Calculations on a (001) slab of LaB12 [Fm-3m] (3.8-Å-thick slab) with PBE+D3 yield a calculated band gap of 0.00 eV.
With HSEsol, we obtain for N_C in a sheet of C (5.56% N substitution) a calculated gap between filled and empty levels of 0.000 eV.
Calculations on the (11-20) surface of Hf2ZrCN [R3m] (8.1 Å film) with r²SCAN yield a mean distance to the nearest neighbour of 2.141 Å, a distance between the film's outermost nuclei of 6.438 Å and a shortest distance between two atoms of 2.010 Å.
In experiments on Mn2TiO4 (Fd-3m), the volume is 11.67 Å³/atom (diffraction). With GGA-PBEsol, we obtain for spinel Mn2TiO4 [Fd-3m] (remark: not the ground state) a volume of 11.3 Å³ per atom.
In experiments on NbC (Fm-3m), the formation enthalpy is -0.7286 eV/atom (fcc, 298 K). Calculations on cubic NbC with GGA-PBEsol (remark: doubtful: it includes the strain energy of another functional's geometry) yield a formation energy of -0.63 eV per atom.
Calculations on Ga3Al2P4As [Cm] with GGA-PBEsol yield a calculated band gap of 1.34 eV.
Calculations on a two-dimensional crystal of ordered TaTe0.5S1.5 with GGA-PBEsol (remark: doubtful) yield a density of states within about 0.4 eV of the Fermi level of 0.624 states/eV per atom.
With AM05, we obtain for V_O^{0} in Co3O4 [Fd-3m] (supercell size: 28 atoms, chemical potential limit: O-rich) (remark: doubtful: it includes the strain energy of another functional's geometry) a formation energy of 3.46 eV.
Calculations on MoTaS2Se2 [P-6m2] with PBE+D3(BJ) (remark: doubtful) yield a density of states within about 0.4 eV of the Fermi level of 0.399 states/eV per atom.
Calculations on a (11-20) slab of Al2BAs3 [P3m1] (5.7-Å-thick slab) with GGA-PBEsol yield a mean distance to the nearest neighbour of 2.212 Å, a distance between the film's outermost nuclei of 4.620 Å and a shortest distance between two atoms of 1.801 Å.
Calculations on Zr_Pd^{0} (7-fold site) in ordered Zr0.5Ti0.5PdSi2 [Pm] (32-site supercell, all Δμ = 0 relative to the elemental phases) with GGA-PBEsol yield a formation energy of -0.57 eV.
With PBEsol+U, we obtain for a vanadium atom occupying a Mo lattice site in a sheet of MoSe2 (25% V substitution) an electron affinity of 5.31 eV.
With r²SCAN+rVV10, we obtain for a two-dimensional crystal of ScCl3 [R-3] (4-layer stack) a hole mass (harmonic mean over directions) of 4.736 m_e.
In experiments on FePt (P4/mmm), the volume is 13.70 Å³/atom (diffraction). With GGA-PBEsol, we obtain for fct FePt a volume of 13.4 Å³ per atom.
In the lab, Pd3P (Pnma) shows a volume of 14.35 Å³/atom (diffraction). With SevenNet-0 (machine-learned potential), we obtain for cementite-type Pd3P a volume of 14.9 Å³ per atom.
Calculations on In_Ge in hexagonal-diamond Ge (1 in every 36 substituted) with GGA-PBEsol yield a lattice constant a of 4.011 Å, a lattice constant c of 6.653 Å, a mean distance from the doped site to its 4 nearest neighbours of 2.566 Å and a change in volume per atom of 0.897 %.